* FePd2Zn in I4/mmm, #139, 90° spiral magnetic order: rVV10 D(E) averaged from about 0.4 eV below to about 0.4 eV above EF 0.783 states/eV per atom, maximum spin magnetic moment on a single atom 3.089 μB, energy difference E − E(ferromagnetic start) 72.47 meV per Fe atom
* Ru6Co4CuNi in P3m1, #156: DFT (r2SCAN) lattice constant a 2.643 angstrom, c lattice constant 24.68 angstrom, ρ 10.73 g/cm^3, ⟨dNN⟩ 2.523 angstrom
* BaVSe3 in Pm-3m: DFT (r2SCAN) net magnetic moment μ 0.2 μB/atom
* wurtzite-stannite Cu2CdGeS4 in Pmn21, #31, +1.6% axial strain in the [001] direction: hybrid DFT (HSE06) lattice constant a 7.705 angstrom, b 6.555 angstrom, c lattice constant 6.419 angstrom, ρ 4.511 g/cm^3, ⟨dNN⟩ 2.296 angstrom, shortest center-to-vertex distance in the S coordination polyhedron 2.231 angstrom; vs measured: Cu2CdGeS4 (Pmn21): a = 7.705 Å (powder X-ray diffraction, on the paper's own axes); unstrained Cu2CdGeS4 (orthorhombic, Pmn21): density 4.6067 g/cm³ (X-ray density)
* Rb2InH5 in P4/mmm, #123, at the lattice parameters of K2InH5: DFT-PBEsol bulk modulus B0 25 GPa
* ordered Hf0.5Zr0.5Se3 in Pm, #6: r2SCAN+D3(BJ) calculated smallest valence-to-conduction band gap at the same k-point 0.851 eV
* ordered Ga0.75Al0.25P0.25As0.75 in Pmm2, #25, -3% axial strain in the [100] direction: GFN1-xTB (tight binding) E_strained − E_unstrained 5.523 meV/atom, tension-positive uniaxial stress -2.695 GPa
* NaPbMnH6 in F-43m, #216: WC bulk modulus B0 38 GPa
* KLaIn2Cl6 in R3, #146: DFT-PBEsol (remark: doubtful) CBM effective mass 6.14 m₀
* Cd4SSe2Te in Pmm2, at 2 GPa: DFT (r2SCAN) calculated smallest valence-to-conduction band gap at the same k-point 0.961 eV
* C3H6N6O5 in P21/c, #14, at 1.5 gigapascals: DFT (r2SCAN) (remark: doubtful) harmonic average of the effective mass of holes over crystal directions 6.449 m₀
* TaCo6Ag5 in Cmmm, #65: EAM (force field) (remark: doubtful: it relaxed to a cell whose proportions differ from the given one's by over 8%) lowest Γ-point phonon frequency excluding acoustic modes (imaginary reported as negative) 79.57 cm-1
* C9H5N in P-1, #2, at 0.5 gigapascals: PET-OMat-S+D3(BJ) (machine-learned potential) lowest Γ-point phonon frequency excluding acoustic modes (imaginary reported as negative) 48.92 cm-1
* ordered Hf0.5Zr0.5TiMnRu in P-4m2, #115: PBEsol+DMFT highest long-lived on-site d-electron moment in the paramagnetic (PM) phase 0.534 μB, max. instantaneous d moment 1.961 μB, ratio of the quasiparticle effective mass to the band mass 1.408
* Fe5Co6In in Immm, #71, +0.8% (001) biaxial strain: DFT-PBEsol average volume per atom 12 Å3/atom
* Ba2Lu2O5 in Ima2, #46, -0.75% (100) biaxial strain: DFT-PBEsol calculated E_gap 2.1 eV
* Co5Si in Cmmm, #65, antiferromagnetic order between adjacent (100) planes: DFT-PBEsol average volume per atom 10 Å3/atom
* Ti2Mn3Al in Cmmm, #65: DFT-PBEsol ΔEf -0.3 eV atom⁻¹
* ordered AuCd0.5Zn0.5 in P4/mmm, #123, relaxed from P4/mmm: hybrid DFT (HSE06) D(E) averaged from about 0.2 eV below to about 0.2 eV above EF 0.189 states/eV per atom, mean Fermi speed 15.58 10⁵ m/s
* MoP2 in Cmc21, #36, at 6 gigapascals: r2SCAN+rVV10 D(E) averaged from about 0.2 eV below to about 0.2 eV above EF 0.152 states/eV per atom
* KV2S2O in P4/mmm, -0.8% biaxial strain in the (001) plane: PET-OMat-S (machine-learned potential) E_strained − E_unstrained 1.637 meV/atom, mean in-plane stress (negative in compression) -1.717 GPa
* MgSnS2 in P4/nmm, #129, at the lattice parameters of MgSnSe2: DFT-PBEsol reflectance at 589 nm 37.63 %, real refractive index (589 nm) 3.934, real refractive index (193 nm) 1.933, k at 193 nm 1.775
* In2Pd6B in Fm-3m, #225: DFT-PBEsol (remark: without LO-TO splitting) highest Γ-point phonon frequency 586 cm-1
* Mn4Bi3 in C2/m, #12: DFT (r2SCAN) net magnetic moment μ 2.3 μB/atom